DFT results

DFT-r2SCAN predicts that PbPa15N16 [Im-3m] (no spin) has a heat of formation of -1.62 eV/atom.

DFT-r2SCAN gives YZrNi8B2 [P6/mmm] a heat of formation of -0.45 eV/atom.

DFT-r2SCAN predicts that ThUC2 [R-3m] has a heat of formation of -0.36 eV/atom.

Experiment gives SnO2 (P42/mnm) a formation enthalpy of -577.6 kJ/mol (298 K). DFT-HSE06 predicts that cassiterite (tin dioxide) has a heat of formation of -1.69 eV/atom.

DFT-r2SCAN gives CdInAsS [R3m] a heat of formation of -0.58 eV/atom.

DFT-PBEsol gives HfCuGe [Pnma] a heat of formation of -0.56 eV/atom.

DFT-r2SCAN gives Ta4Fe3 [P6/mmm] a heat of formation of -0.07 eV/atom.

optB88-vdW predicts that ZrTe3 [P21/m] has a heat of formation of -0.72 eV/atom.

When SrWO4 (I41/a) is measured, the formation enthalpy is -1639 kJ/mol (298 K, Barin's thermochemical tables). r2SCAN+rVV10 predicts that tetragonal strontium tungstate has a heat of formation of -2.92 eV/atom.

DFT-HSE06 gives TmMoO4F [P21/c] a heat of formation of -2.91 eV/atom.

DFT-r2SCAN gives Bi3Ta13O36 [P1] a heat of formation of -2.79 eV/atom.

DFT-r2SCAN predicts that IrSb6O12 [R-3] has a heat of formation of -1.21 eV/atom.

revTPSS predicts that Sc3Ru2Zn [P4/mmm] has a heat of formation of -0.50 eV/atom.

When VO(PO4) (phase not stated) is measured, the formation enthalpy is -1658.5 kJ/mol (298 K). DFT-r2SCAN predicts that vanadyl phosphate [P4/nmm] has a heat of formation of -2.42 eV/atom.

DFT-r2SCAN predicts that Nb2Cu [Fmmm] has a heat of formation of 0.03 eV/atom.

r2SCANh predicts that Ga15Mo8AsO48 [Fmm2] has a heat of formation of -1.98 eV/atom.

r2SCAN+rVV10 gives LaSi3N5 [P212121] a heat of formation of -1.54 eV/atom.

DFT-r2SCAN predicts that BaCoSi2 [Cmcm] has a heat of formation of -0.21 eV/atom.

When MgO (periclase, Fm-3m) is measured, the formation enthalpy is -601.7 kJ/mol (298 K, coarse crystals). r2SCAN+rVV10 gives B3 magnesium oxide a heat of formation of -2.85 eV/atom.

Measurements on Co2FeGe (Fm-3m) find a formation enthalpy of -46.39 kJ/mol (powder, 298 K, high-temperature direct synthesis calorimetry). DFT-r2SCAN predicts that L21 Co2FeGe has a heat of formation of -0.21 eV/atom.

r2SCAN+U gives AgMn6As7O24 [P21/m] a heat of formation of -1.66 eV/atom.

DFT-HSE06 predicts that CuGeSiP3 [Cm] has a heat of formation of -0.19 eV/atom.

DFT-r2SCAN gives Mg2SbN [P63/mmc] a heat of formation of -0.67 eV/atom.

DFT-r2SCAN predicts that CsOsO3N [Pnma] has a heat of formation of -1.08 eV/atom.